DFT (r2SCAN) gives GaPSSe3 (space group P1, #1) ((001) plane strained biaxially by +1%) (remark: without LO-TO splitting) a highest Γ-point phonon frequency of 507 cm⁻¹.
DFT (r2SCAN) predicts that Ga4Al3As3Sb4 (space group R3m) (on the lattice of Ga4Al3P3Sb4) (remark: without LO-TO splitting) has a highest Γ-point phonon frequency of 386 cm⁻¹.
Experimentally, unstrained SiP (Cmc21) has a highest zone-centre phonon of 554 cm⁻¹ (polarised Raman). PET-MAD-S 1.6+D3(BJ) (machine-learned potential) predicts that SiP (silicon monophosphide) (space group C2/m, #12) (+1.5% [010] uniaxial strain) (remark: without LO-TO splitting) has a highest Γ-point phonon frequency of 523 cm⁻¹.
r2SCAN+rVV10 gives GeSSe (space group P-3m1, #164) (remark: without LO-TO splitting) a highest Γ-point phonon frequency of 377 cm⁻¹.
MEAM (force field) gives V8Pd (space group I4/mmm, #139) (remark: without LO-TO splitting) a highest Γ-point phonon frequency of 264 cm⁻¹.
DFT-PBEsol gives LaYGaAl (space group Amm2, #38) (remark: without LO-TO splitting) a highest Γ-point phonon frequency of 279 cm⁻¹.
Experiment gives CrO2 (P42/mnm) a highest zone-centre phonon of 682 cm⁻¹ (polarized Raman spectroscopy). DFT-PBEsol gives fluorite-type CrO2 (space group Fm-3m) (remark: without LO-TO splitting) a highest Γ-point phonon frequency of 608 cm⁻¹.
PET-OMAD-S+D3(BJ) (machine-learned potential) gives PdSe2Br2Cl4 (space group P-1, #2) (at a pressure of 2 GPa) (remark: without LO-TO splitting) a highest Γ-point phonon frequency of 387 cm⁻¹.
MACE-MPA-0 (machine-learned potential) gives LiSc2AuO2Te2 (space group P-4m2, #115) (remark: without LO-TO splitting) a highest Γ-point phonon frequency of 484 cm⁻¹.
DFT-PBEsol predicts that VMnIn2 (space group F-43m, #216) (remark: doubtful; without LO-TO splitting) has a highest Γ-point phonon frequency of 178 cm⁻¹.
DFT (LDA) predicts that Zn4STe3 (space group Amm2) (remark: without LO-TO splitting) has a highest Γ-point phonon frequency of 279 cm⁻¹.
DFT (r2SCAN) predicts that NaMg2AlS4 (space group I-42m) (-1.2% biaxial strain in the (100) plane) (remark: without LO-TO splitting) has a highest Γ-point phonon frequency of 448 cm⁻¹.